First-principles data

## Sn2TaSb3O12 [P1]
PBEsol results
B_0: 105 GPa

## InB3P4 [R3m], under 10 GPa
PET-OMAD-S (machine-learned potential) results
remark: without LO-TO splitting
top zone-centre optical mode: 835 cm-1

## Sr2CaGeO [P4/mmm]
SG4 results
maximum phonon frequency at Γ (simulation cell): 375.2 cm-1

## Ti2Pd2Au2InAl [P-4m2]
PBEsol results
B_0: 158 GPa

## RbNbS3 [Cmc21]
PBEsol results
enthalpy of formation: -1.12 eV atom⁻¹

## MnHgCl2 [C2/m], ε_biax = +2.4% in the (010) plane, all other strains zero
PBEsol+DMFT results
largest screened d-shell local moment in the paramagnetic phase: 4.859 μB
instantaneous d-shell moment (maximum over sites): 4.873 μB

## InN [F-43m], +1.2% uniaxial strain along [111]
PET-MAD-S 1.6+D3(BJ) (machine-learned potential) results
E_strain: 1.364 meV atom⁻¹
uniaxial stress (+ tensile, − compressive): 2.456 GPa

## La2NiCuC [P4/mmm]
PBEsol results
remark: without LO-TO splitting
top zone-centre optical mode: 808 cm-1

## Rb3Al2GaBi3H3 [R3]
r²SCAN results
remark: without LO-TO splitting
top zone-centre optical mode: 1614 cm-1

## wolframite-type InVO4, (001) in-plane biaxial strain of +3%
r2SCAN+rVV10 results
E_strain: 16.35 meV atom⁻¹
mean in-plane stress (negative in compression): 7.623 GPa

## RuCu [Amm2]
optB86b-vdW results
calculated band-gap energy: 0.00 eV

## K2CaCd2Te4 [C2/m]
r2SCAN+SOC results
enthalpy of formation: -1.13 eV atom⁻¹

## Nb3Al5 [Fmm2]
PBEsol results
lowest optical phonon frequency at Γ (imaginary shown as negative): 63.28 cm-1
electron-phonon coupling constant λ: 0.981
electronic MFP λ_e (T = 300 K): 1.585 nm

## SiO2 [Ibam], (010) in-plane biaxial strain of -2.4%
PBEsol results
lowest optical phonon frequency at Γ (imaginary shown as negative): -67.30 cm-1
average ε_∞: 2.479
orientationally averaged refractive index in the long-wavelength limit: 1.574
measured: unstrained SiO2 (phase not stated): electronic permittivity = 2.37; unstrained SiO2 (quartz): refractive index = 1.544 (white light)

## Ta2VCN2 [Cm], fixed Ta2NbCN2 cell
LDA results
D(E) averaged from about 0.2 eV below to about 0.2 eV above E_F: 0.594 states/eV per atom

## KLiSe [P4/nmm], at 3 GPa
PET-OMat-S+D3(BJ) (machine-learned potential) results
volume per atom: 21.3 Å3/atom
measured: KLiSe (P4/nmm) at ambient pressure: volume = 24.62 Å³/atom (diffraction)

## CaFeOTe [P21/m]
r²SCAN results
average electron effective mass: 1.36 mₑ

## In3PAs2 [P3m1]
SCAN results
remark: doubtful: it includes the strain energy of another functional's geometry
enthalpy of formation: -0.32 eV atom⁻¹

## La2NiCu [Amm2]
r²SCAN results
volume per atom: 24.1 Å3/atom

## MgSc2O4 [Cmce]
SevenNet-0 (machine-learned potential) results
enthalpy of formation: -3.13 eV atom⁻¹

## ordered Al0.5In0.5WO4 [P-3m1]
HSE12s results
calculated band-gap energy: 5.26 eV

## ZrRhBi [F-43m]
PBEsol results
C44: 55.60 GPa
ν (Hill average): 0.318
speed of sound (longitudinal, polycrystalline): 4.523 km/s
polycrystalline transverse sound velocity: 2.339 km/s
elastic-constant Debye temperature T_D: 280.6 K

## La4Se3SCl4 [Pm], (001) in-plane biaxial strain of +2.4%
r2SCAN+D3(BJ) results
average ε_∞: 6.048
orientationally averaged refractive index in the long-wavelength limit: 2.459

## Cs4BeSb2 [R-3m]
PET-OMat-S+D3(BJ) (machine-learned potential) results
Voigt–Reuss–Hill shear modulus: 5.16 GPa
VRH-averaged elastic modulus E: 13.44 GPa
C11: 19.14 GPa
C12: 8.84 GPa
C13: 4.78 GPa
C33: 27.68 GPa